Within LDA, a neutral H interstitial in Al2PAs (space group P3m1) (48-atom cell) (remark: doubtful) is found to have a total spin moment ms of the cell of 0.108 μ_B and a maximum spin magnetic moment on a single atom of 0.043 μ_B.
a zinc-blende SnC(110) slab (hydrogen-terminated film, 5.3 Å thick) was studied in WC (remark: doubtful: it includes the strain energy of another functional's geometry), where its γ (relative to bulk and molecular H2) equals -0.304 J m⁻².
rhombohedral Ti7WC4 (space group R3m) was studied in GGA-PBEsol (remark: doubtful: the average over energy may be far from the value at the Fermi level itself, and can even change the other way), where its electronic density of states near the Fermi level (within about 0.4 eV) equals 0.617 states/eV per atom.
Within RPBE, a monoclinic ZnSnO3(100) slab (space group C2/m) (12.6 Å thin film) is found to have a CBM depth below vacuum of 5.30 eV.
A freestanding sheet of 1T-HfSe2 (space group P-3m1) (thickness of 5 layers) was studied in HSE06@PBE, where its CBM depth below vacuum equals 4.75 eV.
Within r²SCAN, a neutral S-on-P antisite (site 2 of 2) in SnPS3 (space group Pc) (40-atom cell, from the pure elements) is found to have an E_form of 2.91 eV.
A neutral Hf vacancy defect in alpha-HfNBr (24 atoms per supercell) was studied in PBE+D3(BJ), where its average outward relaxation of the first-neighbor shell around the defect equals 0.109 Å and its displacement d_max of the most displaced host atom equals 0.143 Å.
a hexagonal MoRu(11-20) slab (space group P-6m2) (8.2 Å thin film) was studied in GGA-PBE, where its workfunction equals 4.24 eV.
Within LDA, a Ti substitutional on Hf (site 2 of 2) in hexagonal ordered Hf0.375Zr0.625N (space group P-6m2) (x_Ti = 16.7%) is found to have an electronic density of states near the Fermi level (within about 0.4 eV) of 0.258 states/eV per atom.
The (001) surface of Ge (space group P43212) (9.0 Å film, hydrogen-capped) was studied in HSE, where its calculated minimum direct energy gap equals 1.940 eV.
Within optB88-vdW, Ta3Ge2Si4 (space group C222) is found to have a heat of formation of -0.24 eV/atom.
In experiments on GaSe (phase not stated), the electron affinity is 3.35 eV. A freestanding sheet of β-GaSe (space group P63/mmc) (1L) was studied in LDA, where its CBM depth below vacuum equals 3.87 eV.
Within HSE03, Bi substituting for Si (site 4 of 5) in Ge7Si5 (space group P3m1) (1 in 15) (remark: doubtful: the step to a band edge, which was taken from another method's bands, may not hold here) is found to have a calculated ε(lowest unoccupied) − ε(highest occupied) of 0.000 eV.
A Cl substitutional on S (site 2 of 2) in monoclinic SnPt3S4Se4 (space group P2/m) (x_Cl = 12.5%) was studied in PBE0, where its calculated ε(lowest unoccupied) − ε(highest occupied) equals 0.000 eV.
A (001) slab of froodite (Bi2Pd) (16.8 Å thin film) was studied in GGA-PBE, where its surface energy equals 0.41 J m⁻².
A neutral O vacancy (next to 2 Sc) in ScPb2NbO6 (space group Amm2) (30-atom cell) was studied in GGA-PBEsol, where its average outward relaxation of the first-neighbor shell around the defect equals 0.101 Å and its displacement d_max of the most displaced host atom equals 0.169 Å.
Within MACE-MPA-0 (machine-learned potential), Hf2TiNbO8 (space group I-4m2) is found to have a bulk modulus K of 254 GPa.
Experiment gives PdCoO2 (R-3m) a work function of 7.8 eV (single crystal, (0001) face, scanning tunnelling microscopy). a PdCoO2 delafossite(11-20) slab (5.6 Å thin film) was studied in LDA, where its workfunction equals 5.15 eV.
A neutral As vacancy defect in trigonal GaAlNAs (space group P3m1) (36-site supercell, all Δμ = 0 relative to the elemental phases) was studied in SevenNet-l3i5 (machine-learned potential), where its E_form equals -0.29 eV.
A neutral Al vacancy defect (6-fold site) in θ-Al2O3 (30 atoms per supercell) was studied in PBE+D4, where its total spin moment ms of the cell equals 3 μ_B and its maximum spin magnetic moment on a single atom equals 0.432 μ_B.
trigonal ordered Sn0.375Ge0.375Si0.25 (space group P3m1) was studied in GGA-PBE, where its electronic density of states near the Fermi level (within about 0.4 eV) equals 0.087 states/eV per atom.
Measurements on LiZnAs (F-43m) find a = 5.924 Å (fluorite) and a density of 4.58 g/cm³ (zincblende). Within LDA, half-Heusler LiZnAs (space group F-43m) is found to have an a of 5.796 Å, a theoretical density of 5.024 g/cm3, a nearest-neighbor distance averaged over all atoms of 2.510 Å and an As–neighbour distance averaged over the 8 closest atoms of 2.510 Å.
Within GGA-PBEsol, In substituting for Si (next to 2 Ge, 1 Ni and 5 Pt) in Pt3NiGeSi3 (space group Pm) (1 in 12) is found to have an electronic density of states near the Fermi level (within about 0.4 eV) of 0.267 states/eV per atom.
monoclinic ordered Hf0.5Zr0.5Se2 (space group C2/m) was studied in r²SCAN+D3(BJ), where its mean layer spacing equals 6.182 Å.
Within RPBE, the (10-10) surface of HfTa2O6 (space group P-3m1) (9.4 Å film) is found to have a workfunction of 3.72 eV.
Within GGA-PBEsol, monoclinic SnGeSi4O12 (space group C2) is found to have an effective mass of electrons of 0.62 m_0.
Within PET-OMat-S (machine-learned potential), trigonal AuCuSb2 (space group P-3m1) is found to have a bulk modulus K of 77 GPa.
Experiment gives bulk PbTe (NaCl type, Fm-3m) a band gap of 0.29 eV (at L). Within HSE06@PBE, a rock-salt PbTe(001) slab (6.6 Å thin film) is found to have a calculated electronic band gap of 1.67 eV.
a trigonal HfNb2(11-20) slab (space group P-3m1) (7.1 Å thin film) was studied in r²SCAN+rVV10, where its electronic density of states near the Fermi level (within about 0.2 eV) equals 1.377 states/eV per atom.
rhombohedral ordered Ge0.25Si0.75C (space group R3m) was studied in GGA-PBE, where its a equals 3.144 Å, its c-axis lattice parameter equals 30.82 Å, its theoretical density equals 3.868 g/cm3, its nearest-neighbor distance averaged over all atoms equals 1.906 Å and its Ge–neighbour distance averaged over the 4 closest atoms equals 1.966 Å.
Within PET-MAD-S 1.6 (machine-learned potential), a P substitutional on Se in clausthalite (PbSe) (1/16 substitution) is found to have an energy of substitution of 1.48 eV.
Experimentally, the (110) surface of GaSb (F-43m) has an ionisation energy of 4.91 eV ((110) face). The (110) surface of zinc-blende GaSb (space group F-43m) (6.5 Å film) was studied in HSE, where its ionization potential (IP) equals 4.89 eV.